{"formula": "orthorhombic WPO5", "sg": "No. 62", "xc": "DFT (PBEsol)", "lattice parameter a [angstrom]": 11.23, "cell parameter along the b axis [angstrom]": 5.324, "c-axis lattice parameter [angstrom]": 6.642, "density [g/cm3]": 4.932, "⟨dNN⟩ [angstrom]": 1.624, "expt.": "a = 11.188, b = 5.228, c = 6.558 Å (single crystal, single-crystal X-ray diffraction at room temperature, on the paper's own axes)"}
{"formula": "orthorhombic WTi2VSi4", "sg": "No. 25", "case": "-2.25% equibiaxial strain in (001)", "xc": "DFT (PBE)", "lattice parameter a [angstrom]": 3.053, "cell parameter along the b axis [angstrom]": 7.712, "c-axis lattice parameter [angstrom]": 4.840, "density [g/cm3]": 6.452, "⟨dNN⟩ [angstrom]": 2.537, "minimum first-shell distance around Si [angstrom]": 2.495}
{"formula": "orthorhombic GaAl3As3Sb", "sg": "No. 46", "xc": "DFT (PBEsol)", "ΔEf [eV atom⁻¹]": -0.30}
{"formula": "orthorhombic ZrNb2N3", "sg": "No. 71", "case": "-2.4% equibiaxial strain in (100)", "xc": "DFT (PBE)", "mean density of states in a window of roughly ±0.2 eV centred on EF [states/eV per atom]": 0.400, "strain energy [meV per atom]": 23.45, "mean in-plane normal stress in the tension-positive convention [GPa]": -13.20}
{"formula": "trigonal Si6GeC5", "sg": "No. 157", "case": "+3% strain along the [11-20] axis, no transverse cell relaxation", "xc": "LAK", "calculated Eg [eV]": 1.86}
{"formula": "AlB2N3", "sg": "Cmc21", "case": "at 12 GPa", "xc": "AM05", "calculated minimum vertical band gap [eV]": 4.554}
{"formula": "orthorhombic ordered Ta0.75Nb0.25C", "sg": "No. 65", "xc": "DFT (PBEsol)", "mean density of states in a window of roughly ±0.2 eV centred on EF [states/eV per atom]": 0.326}
{"formula": "RuCo3Si8", "sg": "C2/m", "xc": "DFT-LDA", "remark": "doubtful: it includes the strain energy of another functional's geometry", "ΔEf [eV atom⁻¹]": -0.51}
{"formula": "tetragonal MnNi2Sb", "sg": "No. 131", "xc": "PET-OMat-S (machine-learned potential)", "remark": "not the ground state", "G_VRH [GPa]": 30.22, "Young's modulus E in the Hill approximation [GPa]": 83.69, "highest Γ-point phonon frequency of the simulation cell [cm-1]": 237.8, "energy relative to the ordered Fm-3m structure [meV per atom]": 133.0, "Hill-averaged Poisson ratio": 0.385, "longitudinal sound speed in the polycrystalline material [km s⁻¹]": 4.357}
{"formula": "θ-tantalum nitride", "sg": "No. 187", "xc": "AM05", "calculated Eg [eV]": 0.00, "expt.": "TaN (ε, hexagonal, P-62m): band gap = 0 eV (a metal, no gap)"}
{"formula": "tetragonal Ba2TiSnO6", "sg": "No. 123", "xc": "DFT (PBEsol)", "CBM effective mass [m_e]": 0.39}
{"formula": "rhombohedral In4TeSeS2", "sg": "No. 160", "case": "[1-100]–[0001] shear strain: +1.12%", "xc": "PBE+D3(BJ)", "remark": "doubtful: the gap is so narrow that the bands may be inverted", "directional harmonic mean hole mass ⟨1/mh*⟩⁻¹ [m_e]": 0.513}
{"formula": "trigonal BaAg2S2", "sg": "No. 164", "xc": "PBE+D3(BJ)", "calculated minimum vertical band gap [eV]": 0.915}
{"formula": "hexagonal Pd2Pt2GeSi", "sg": "No. 187", "xc": "DFT (PBE)", "mean density of states in a window of roughly ±0.2 eV centred on EF [states/eV per atom]": 0.570}
{"formula": "M'-lutetium tantalate", "case": "(001) plane strained biaxially by +3%, remaining dimensions unchanged", "xc": "HSE06@PBE", "calculated minimum vertical band gap [eV]": 6.363}
{"formula": "ZrHfN2", "sg": "Pmmn", "case": "-0.75% uniaxial strain along [010]", "xc": "DFT (PBE)", "mean density of states in a window of roughly ±0.2 eV centred on EF [states/eV per atom]": 0.267, "strain energy [meV per atom]": 1.062, "stress along the uniaxial loading direction (positive for tension) [GPa]": -3.713}
{"formula": "tetragonal MoSiC2", "sg": "No. 115", "case": "(001) plane strained biaxially by +3%, remaining dimensions unchanged", "xc": "AM05", "calculated Eg [eV]": 0.00}
{"formula": "orthorhombic HfSiO4 (hafnium silicate)", "sg": "No. 69", "xc": "r2SCAN meta-GGA", "CBM effective mass [m_e]": 0.76}
{"formula": "monoclinic TiSnNbS6", "sg": "No. 8", "case": "cell parameters taken from TiSnNbSe6", "xc": "rev-vdW-DF2", "calculated Eg [eV]": 0.00}
{"formula": "orthorhombic GaAlB2N4", "sg": "No. 44", "xc": "DFT-LDA", "cell volume per atom [Å3/atom]": 11.0}
{"formula": "trigonal ordered CdS0.5Se0.5", "sg": "No. 156", "case": "+3% strain along the [0001] axis, no transverse cell relaxation", "xc": "DFT (PBE)", "⟨dNN⟩ [angstrom]": 2.630, "minimum first-shell distance around Se [angstrom]": 2.680, "longest Se bond length in the first coordination shell [angstrom]": 2.733}
{"formula": "alpha-cobalt", "sg": "No. 194", "case": "-2% equibiaxial strain in (0001)", "xc": "DFT (PBE)", "magnetization M [μB per atom]": 1.55, "expt.": "unstrained Co (hcp, P63/mmc): saturation moment per atom = 1.715 μB (0 K)"}
{"formula": "Zr2HfGeO8", "sg": "Cm", "xc": "WC", "calculated minimum vertical band gap [eV]": 3.738}
{"formula": "CoCrCl6", "case": "freestanding sheet", "xc": "DFT (PBEsol)", "CBM effective mass [m_e]": 3.46}